DFT results

- InScZnO4 (space group R3m), (11-20) surface, 6.8 Å film: r2SCAN meta-GGA (remark: doubtful: it includes the strain energy of another functional's geometry) surface energy γ 1.21 J/m^2
- NiAs-type BiNi (space group P63/mmc, no. 194): rev-vdW-DF2 average DOS within approximately ±0.4 eV of the Fermi level 0.635 states/eV per atom
- BaZn2P2 (space group I4/mmm), (101) surface, 11.4 Å film: DFT (PBEsol) average distance from each atom to its closest neighbor 2.570 Å, film thickness (nucleus to nucleus) 10.27 Å, separation of the closest pair of atoms 2.308 Å
- MoSe4W (space group Pm, no. 6), two-dimensional crystal, N = 2 layers: DFT-LDA (remark: doubtful) ionization potential 5.27 eV
- MoGeSi (space group I4mm), (100) surface, 8.1 Å film: DFT (PBE) (remark: doubtful: it includes the strain energy of another functional's geometry) surface energy γ 2.23 J/m^2
- (11-20) wurtzite TeZn surface, film thickness 10.7 Å: DFT (PBE) electron affinity χ 3.24 eV [measured: TeZn (cubic, F-43m): electron affinity = 3.53 eV (298 K)]
- CaMg8Sr3 (space group P3m1, no. 156): r2SCAN meta-GGA (remark: doubtful) average DOS within approximately ±0.4 eV of the Fermi level 0.703 states/eV per atom
- CGeSi2 (space group P3m1, no. 156): GFN1-xTB (tight binding) average DOS within approximately ±0.4 eV of the Fermi level 0.072 states/eV per atom
- ClCuTe2 (space group P21/c, no. 14), two-dimensional crystal, 1-layer: PBE+D3 ionization potential 4.69 eV
- Li2Si3Zn (space group P3m1, no. 156): rSCAN (remark: doubtful: it includes the strain energy of another functional's geometry) enthalpy of formation -0.13 eV/atom
- rhombohedral Bi2Se3, two-dimensional crystal, N = 2 layers: HSE06@PBE calculated band-gap energy 1.00 eV [measured: Bi2Se3 (tetradymite-type layered, R-3m): optical gap = 0.82 eV (few layers, film, 2 layers, optical absorption)]
- GeSSe (space group C2, no. 5), neutral antisite germanium on the sulfur sublattice, pure-element reservoirs, 36-atom supercell: SevenNet-l3i5+D3(BJ) (machine-learned potential) E_f 0.83 eV
- HfN5Ti4 (space group Immm, no. 71): DFT (PBE) enthalpy of formation -1.72 eV/atom
- Al3GaIr4 (space group Im-3m, no. 229): PET-OMAD-S (machine-learned potential) enthalpy of formation -0.79 eV/atom
- Fe5Mn (space group P-3m1, no. 164): MEAM (force field) VRH shear modulus G 83.74 GPa, VRH-averaged elastic modulus E 214.3 GPa, elastic stiffness coefficient c11 287.9 GPa, elastic stiffness coefficient c12 101.7 GPa, elastic stiffness coefficient c13 87.97 GPa, elastic stiffness coefficient c33 326.0 GPa
- NaCl-type GaN: GW (G0W0 from PBE) calculated band-gap energy 1.53 eV [measured: GaN (P63mc): band gap = 3.42 eV (direct)]
- Li2PNO6 (space group R32), Pt substituting for Li, 25% Pt: r²SCANh (remark: doubtful: the moment doesn't fit the electron count, so bands are partly filled on this k-mesh) calculated largest energy gap near the Fermi level 1.391 eV, calculated gap between the highest occupied and lowest unoccupied levels 0.000 eV, total magnetic moment per cell 1.222 Bohr magnetons, highest spin magnetic moment among all atomic sites 1.051 Bohr magnetons
- Nb2Ru3Co3 (space group P-4m2): r2SCAN meta-GGA average DOS within approximately ±0.4 eV of the Fermi level 1.006 states/eV per atom
- (100) GeNiPdSi surface (space group Pmn21, no. 31), film thickness 3.4 Å: DFT (PBE) average DOS within approximately ±0.2 eV of the Fermi level 0.487 states/eV per atom
- HfTiN2Cl2 (space group P21/m), sheet, 1 layer: PBE+D3(BJ) electron affinity χ 5.20 eV
- WTa (space group Cmmm), (100) surface, 12.8 Å film: EAM (force field) surface energy γ 2.65 J/m^2
- (11-20) CdHgSeTe surface (space group R3m, no. 160), film thickness 4.6 Å: PBE+D3 (remark: doubtful: it includes the strain energy of another functional's geometry) surface energy γ 0.34 J/m^2
- Ba2S3 (space group I41md), (110) surface, 4.2 Å film: optB88-vdW (remark: doubtful: it includes the strain energy of another functional's geometry) surface energy γ 0.54 J/m^2
- Bi2GeS2Te2 (space group R3m, no. 160), two-dimensional crystal, N = 2 layers: rVV10 cleavage energy E_cl 0.43 J/m^2